Calculations on MoSi2-type Zr2Pd (No. 139) with DFT-LDA yield a volume of 19.0 Å³/atom. Measurements on Zr2Pd (I4/mmm) find a volume of 19.87 Å³/atom (diffraction). With DFT (r2SCAN), we obtain for NiAs-type SnCu (No. 194) (+2.4% biaxial strain in the (10-10) plane) a volume of 19.0 Å³/atom. When unstrained SnCu (P63/mmc) is measured, the volume is 19.33 Å³/atom (diffraction). Calculations on cubic Au1 In2 (No. 225) (+1.5% uniaxial strain along [110]) with DFT (r2SCAN) yield a volume of 23.7 Å³/atom. Experimentally, unstrained Au1 In2 (Fm-3m) has a volume of 22.91 Å³/atom (diffraction). Calculations on tetragonal Ge2 Ni3 Pt1 (No. 99) with DFT (r2SCAN) yield a volume of 12.9 Å³/atom. Calculations on tetragonal Co1 Ru1 Y4 (No. 97) with MS0 yield a volume of 24.1 Å³/atom. Calculations on orthorhombic Fe1 Mn2 Ni1 (No. 25) (at 2 GPa) with SG4 yield a volume of 10.1 Å³/atom. Calculations on trigonal C1 N2 Ta3 Zr3 (No. 156) with hybrid DFT (HSE06) yield a volume of 14.8 Å³/atom. With MACE-MPA-0 (machine-learned potential), we obtain for trigonal Ga2 Hf1 La1 Pd2 (No. 164) a volume of 20.3 Å³/atom. Calculations on wurtzite aluminum monophosphide (No. 186) (at 1 GPa) with GFN1-xTB (tight binding) yield a volume of 21.2 Å³/atom. Calculations on orthorhombic Ge1 Pb5 Sn2 (No. 35) (+3% biaxial strain in the (001) plane) with DFT (PBEsol) yield a volume of 37.8 Å³/atom. Calculations on rhombohedral ordered Sr0.5Ba0.5S0.5Se0.5 (No. 160) with DFT (r2SCAN) yield a volume of 32.0 Å³/atom. With DFT (r2SCAN), we obtain for tetragonal Ca1 P2 Pd1 Rh1 (No. 119) a volume of 16.0 Å³/atom. With DFT-LDA, we obtain for rhombohedral ordered SrTe0.25Se0.75 (No. 166) a volume of 30.3 Å³/atom. Calculations on monoclinic ordered Sn0.1Si0.3Ge0.6 (No. 8) (at 2 GPa) with hybrid DFT (HSE06) yield a volume of 22.5 Å³/atom. Calculations on rhombohedral Al4 In1 N2 P3 (No. 160) (+2% biaxial strain in the (10-10) plane) with HISS+SOC yield a volume of 17.4 Å³/atom. With DFT (r2SCAN), we obtain for tetragonal Fe1 Ni1 Pt2 (No. 123) (-0.75% uniaxial strain along [001]) a volume of 13.5 Å³/atom.